## RhPt₃ in #123
MACE-MPA-0 (machine-learned potential) results
volume: 15.3 Å³ per atom

## SrPtZn in #187
r2SCAN+SOC results
volume: 23.7 Å³ per atom

## Sn₂Ge₃S₂Se₃ in #160, -2.25% axial strain in the [0001] direction
LDA results
remark: doubtful: it relaxed to a cell whose proportions differ from the given one's by over 8%
volume: 21.9 Å³ per atom

## FeAs2 in Pnnm
TM results
volume: 14.6 Å³ per atom
measured: volume 15.19 Å³/atom (diffraction)

## Pd₃Mg in #139
HSE12s results
volume: 15.3 Å³ per atom

## Zr2Ta2SiGe in Imma, -1% biaxial strain in the (001) plane
PET-OMAD-S (machine-learned potential) results
volume: 17.8 Å³ per atom

## BaPdGe₃ in #107, external pressure of 1 GPa
PBEsol results
volume: 20.9 Å³ per atom

## GdAgO₂ in #166
r2SCAN results
volume: 17.2 Å³ per atom

## Pb₂HfNbO₆ in #160
PBEsol results
volume: 13.7 Å³ per atom

## K₂PdF₃Cl in #38
HISS results
volume: 20.5 Å³ per atom

## CuIn₃As₂S₂ in #115
TM results
volume: 24.4 Å³ per atom

## CuAlTe2 in R-3m
MACE-MPA-0 (machine-learned potential) results
volume: 22.7 Å³ per atom

## NaInRuH₆ in #149
PBEsol results
volume: 11.2 Å³ per atom

## Na3H2At in I4/mmm, -1% biaxial strain in the (001) plane
r2SCAN+rVV10 results
volume: 20.3 Å³ per atom

## In₃CuCl₄ in #121
HSE06 results
volume: 36.7 Å³ per atom

## Lu2Sc2InN5 in R3m
r2SCAN+D3(BJ) results
volume: 12.3 Å³ per atom